Computed values

ZnCdSeTe in P3m1 | HSE06 | calculated smallest direct gap 0.719 eV
CSiO₄ in I4₁md, +1.2% uniaxial strain along [110] | mBJ | calculated smallest direct gap 6.624 eV
Li8GeO6 in R-3, -0.8% biaxial strain in the (0001) plane | GLLB-SC | calculated smallest direct gap 7.330 eV
2H-SiC, +3% biaxial strain in the (0001) plane | GFN1-xTB (tight binding) | calculated smallest direct gap 4.326 eV; vs experiment: unstrained SiC (3C, F-43m): smallest direct gap 6.0 eV (298 K)
Al₂B₃N₅ in C2, +1.5% biaxial strain in the (001) plane | PBE+D3(BJ) | calculated smallest direct gap 3.906 eV
AlScN₂ in C2/m, +3% biaxial strain in the (001) plane, other dimensions held | HSE06 | calculated smallest direct gap 2.729 eV
Al2TeSe, sheet | PBE+D3(BJ) | calculated smallest direct gap 1.937 eV
Zn₅SSe₄ in I4̄m2 | HSE06 | calculated smallest direct gap 2.645 eV; vs experiment: ZnS0.2Se0.8 (P63mc): band gap 2.84 eV (nanostructure, UV-vis absorption edge)
Mo₂Se₃Te in P3m1, -1.5% uniaxial strain along [11-20] | HSE06@PBE | calculated smallest direct gap 1.768 eV; vs experiment: Mo2Se3Te (alloy, P63/mmc): optical gap 1.42 eV (1 layer, photoluminescence peak)
TaAlO₄ in Cmmm | PBE0@PBE | calculated smallest direct gap 4.486 eV
zinc-blende ZnO | GW (G0W0@PBE) | calculated smallest direct gap 1.740 eV; vs experiment: band gap 3.27 eV (zinc blende)
WO3 in Cmcm, -1% uniaxial strain along [100] | HSE06@PBE | calculated smallest direct gap 3.154 eV; vs experiment: unstrained WO3 (P21/c): smallest direct gap 3.5 eV (direct optical gap, photoelectrochemical)
KBr in Fm3̄m, on the lattice of KCl | GW (G0W0@PBE) | calculated smallest direct gap 7.515 eV; vs experiment: unstrained KBr (rock salt, Fm-3m): band gap 7.4 eV (mostly low-temperature values)
zinc-blende MgS, +0.75% uniaxial strain along [111] | HSE06@PBE | calculated smallest direct gap 4.422 eV
PbCdSe2 in R3m | HSE06@PBE | calculated smallest direct gap 2.245 eV
rhombohedral YOF, started as R-3m | LDA | calculated smallest direct gap 4.884 eV; vs experiment: band gap 7.2 eV (powder)